Simulation summary

With r2SCAN, we obtain for Ba2Nb2O7 (P-1) a bulk modulus B_0 of 40 GPa.
Calculations on SnZr2O6 (P-31m) with r2SCAN yield a bulk modulus B_0 of 201 GPa.
Calculations on Cd5Te4Se (P3m1) with r2SCAN+rVV10 yield a bulk modulus B_0 of 44 GPa.
With r2SCAN, we obtain for Al2Sr3P4 (C2/c) a bulk modulus B_0 of 56 GPa.
With r2SCAN, we obtain for Os4Sc11 (Fm-3m) a bulk modulus B_0 of 107 GPa.
With r2SCAN+rVV10, we obtain for In3AuO6 (P-1) a bulk modulus B_0 of 177 GPa.
With r2SCAN+rVV10, we obtain for Ag5Cl7 (P-1) a bulk modulus B_0 of 36 GPa.
With r2SCAN+rVV10, we obtain for GaZn2AgS4 (I-42m) a bulk modulus B_0 of 78 GPa.
Calculations on Y3AuO (Pnma) with r2SCAN+rVV10 yield a bulk modulus B_0 of 97 GPa.
With r2SCAN, we obtain for Cr4MnZnS8 (F-43m) a bulk modulus B_0 of 91 GPa.
With r2SCAN, we obtain for ZnCuNiZr (F-43m) a bulk modulus B_0 of 147 GPa.
With r2SCAN, we obtain for La2SiP (Cmcm) a bulk modulus B_0 of 71 GPa.
In experiments on FePO4 (P3121), the bulk modulus is 24.2 GPa (high-pressure neutron powder diffraction). Calculations on FePO4 (Imma) with r2SCAN+U yield a bulk modulus B_0 of 114 GPa.
Calculations on ZrMnSi (Pnma) with r2SCAN+rVV10 yield a bulk modulus B_0 of 131 GPa.
Calculations on TiGeO4 (I41md) with r2SCAN yield a bulk modulus B_0 of 242 GPa.
With r2SCAN+rVV10, we obtain for Ba3(BO3)P (P63/mmc) a bulk modulus B_0 of 51 GPa.
With r2SCAN+rVV10, we obtain for SnPd2Ba2 (Immm) a bulk modulus B_0 of 53 GPa.
With r2SCAN, we obtain for CuYS2 (Pnma) a bulk modulus B_0 of 77 GPa.
With r2SCAN, we obtain for PdNiSi2 (Pmc21) a bulk modulus B_0 of 172 GPa.
Calculations on Sc3MgRu2 (P4/mmm) with r2SCAN yield a bulk modulus B_0 of 85 GPa.
With r2SCAN, we obtain for Cu4Y5La (P4/mmm) a bulk modulus B_0 of 57 GPa.
With r2SCAN, we obtain for Mo4Lu2O15 (P21/c) a bulk modulus B_0 of 51 GPa.
Calculations on Al3Ca2Ge (R-3m) with r2SCAN+rVV10 yield a bulk modulus B_0 of 63 GPa.
Calculations on In2Hf6N (P-3m1) with r2SCAN yield a bulk modulus B_0 of 128 GPa.